First-principles data

- hcp Al (space group P63/mmc), +1.6% uniaxial strain along [0001]: MS2 mean atomic volume 16.5 Å3/atom; vs experiment: unstrained Al (Fm-3m): volume = 16.60 Å³/atom (diffraction)
- B19 TiPt: BLYP mean atomic volume 16.5 Å3/atom; vs experiment: TiPt (Pm-3m): volume = 16.26 Å³/atom (diffraction)
- CaLaPd$_2$As$_2$ (space group P$\bar{3}$m1), +1.2% uniaxial strain along [11-20]: r2SCAN mean atomic volume 21.9 Å3/atom
- ZrZn (space group Pm-3m): r²SCAN+SOC mean atomic volume 18.3 Å3/atom; vs experiment: volume = 18.56 Å³/atom (diffraction)
- PbTi$_2$SnO$_6$ (space group Amm2), +1.2% biaxial strain in the (001) plane: r2SCAN mean atomic volume 13.4 Å3/atom
- RuAsSe (space group P2$_1$/c): HSE06 mean atomic volume 17.3 Å3/atom
- Zr$_2$PbGeS$_6$Se$_2$ (space group Cm), at 6 GPa: r²SCAN+D3(BJ) mean atomic volume 20.5 Å3/atom
- Mo3Nb (space group Cmcm): r²SCAN+D3(BJ)-ATM+SOC mean atomic volume 16.0 Å3/atom